With BEEF-vdW, we obtain for the cesium indium chloride CsInCl₃ (I4/m) a volume of 35.2 Å³/atom.
With rVV10, we obtain for C15 HfV₂ (Fd-3m) a volume of 16.5 Å³/atom. In the lab, it shows a volume of 16.54 Å³/atom (diffraction).
With HSEsol, we obtain for beta-palladium monohydride a volume of 8.3 Å³/atom. In experiments on PdH (Fm-3m), the volume is 8.12 Å³/atom (diffraction).
With PET-OMat (a learned potential that was trained on PBE), at its own relaxed structure and not DFT's, we obtain for B11 ZrAg (P4/nmm) a volume of 20.3 Å³/atom. Measurements on ZrAg (P4/nmm) find a volume of 19.85 Å³/atom (diffraction).
With AM05, we obtain for potassium lead chloride (P2₁/c) (remark: it relaxed far from the starting structure) a volume of 28.1 Å³/atom. As measured, KPb2Cl5 (P21/c) has a volume of 27.44 Å³/atom (diffraction).
With DFT (LDA), we obtain for alpha-quartz-type gallium(III) arsenate a volume of 13.0 Å³/atom. When it is measured, the volume is 13.61 Å³/atom (173 K, diffraction).
With DFT (LDA), we obtain for orthorhombic europium manganite a volume of 10.3 Å³/atom. When it is measured, the volume is 11.67 Å³/atom (diffraction).
With HSEsol, we obtain for Heusler Co₂MnGe a volume of 11.3 Å³/atom.
Calculations on MnNi intermetallic (P4/mmm) with MS2 yield a volume of 11.5 Å³/atom. In the lab, it shows a volume of 11.89 Å³/atom (diffraction).
Calculations on fcc elemental lead with vdW-DF2 yield a volume of 35.9 Å³/atom. Experimentally, it has a volume of 30.33 Å³/atom (diffraction).
Calculations on Na2CdGe2S6 (Cc) with optB88-vdW yield a volume of 24.3 Å³/atom. As measured, it has a volume of 23.99 Å³/atom (296 K, diffraction).
Calculations on Be (P63/mmc) with r2SCAN, at 300 K with vibrations yield a volume of 8.1 Å³/atom. Measurements on it find a volume of 8.11 Å³/atom (diffraction).
With RPBE, we obtain for nickel orthovanadate (Cmce) a volume of 11.2 Å³/atom. Experimentally, Ni3V2O8 (Cmce) has a volume of 10.65 Å³/atom (diffraction).
Calculations on the potassium tin sulfide K₂Sn₂S₅ (C2/c) with r2SCAN+rVV10 yield a volume of 26.1 Å³/atom.
With revPBE+D3, we obtain for zinc-blende silver monoiodide a volume of 34.0 Å³/atom. Experiment gives AgI (F-43m) a volume of 34.31 Å³/atom (diffraction).
With r2SCAN+U, we obtain for olivine lithium iron(II) phosphate a volume of 10.4 Å³/atom. In experiments on it, the volume is 10.41 Å³/atom (diffraction).
With HSE06+D3, we obtain for the thallium tantalum sulfide Tl₄Ta₂S₁₁ (P-1) a volume of 24.5 Å³/atom. As measured, Tl4Ta2S11 (P-1) has a volume of 25.74 Å³/atom (diffraction).
Calculations on marcasite ruthenium diphosphide with AM05 yield a volume of 14.2 Å³/atom. Measurements on it find a volume of 14.42 Å³/atom (diffraction).
Calculations on cerium(III) vanadate (I4₁/amd) with r2SCAN+U yield a volume of 14.8 Å³/atom. In experiments on CeVO4 (I41/amd), the volume is 14.83 Å³/atom (diffraction).
With r2SCAN0, we obtain for chalcopyrite manganese germanium diarsenide a volume of 23.7 Å³/atom.
With rVV10, we obtain for kesterite CZGeS (I-4) a volume of 19.4 Å³/atom.
Calculations on GaBr3 (P21/c) with PBE0 yield a volume of 42.7 Å³/atom. When GaBr3 (P21/c) is measured, the volume is 32.76 Å³/atom (diffraction).
Calculations on zinc selenite (Pbca) with vdW-DF3-opt2 yield a volume of 13.4 Å³/atom. As measured, it has a volume of 13.40 Å³/atom (diffraction).
With r2SCANh, we obtain for indium mononitride a volume of 15.4 Å³/atom. In the lab, InN (P63mc) shows a volume of 15.39 Å³/atom (diffraction).
Calculations on Na₂Zn₃(SeO₃)₄ (C2/c) with revPBE+D3 yield a volume of 14.2 Å³/atom. As measured, it has a volume of 14.16 Å³/atom (293 K, diffraction).
Calculations on hexacarbonylchromium(0) (Pnma) with revTPSS (remark: it relaxed far from the starting structure) yield a volume of 23.1 Å³/atom. When CrC6O6 (Pnma) is measured, the volume is 15.90 Å³/atom (diffraction).
Calculations on orthorhombic perovskite samarium ferrite with HSE06+D3 yield a volume of 11.4 Å³/atom. As measured, it has a volume of 11.64 Å³/atom (296 K, diffraction).
With vdW-DF3-opt2, we obtain for ScCu₂ intermetallic (I4/mmm) a volume of 14.9 Å³/atom.
Calculations on chromium diantimonide (Pnnm) with RPBE yield a volume of 23.8 Å³/atom. When it is measured, the volume is 22.59 Å³/atom (diffraction).
Calculations on Ba₃Ho₂P₄S₁₆ (Pbcn) with r2SCAN+rVV10 yield a volume of 24.6 Å³/atom. Experiment gives it a volume of 24.58 Å³/atom (293 K, diffraction).
Calculations on the barium mercury sulfide Ba₂HgS₅ (Pnma) with DFT-r2SCAN yield a volume of 28.1 Å³/atom. Experiment gives it a volume of 27.67 Å³/atom (293 K, diffraction).
With MS2, we obtain for V5Ge3 (I4/mcm) a volume of 13.6 Å³/atom. In experiments on V5Ge3 (P63/mcm), the volume is 14.23 Å³/atom (diffraction).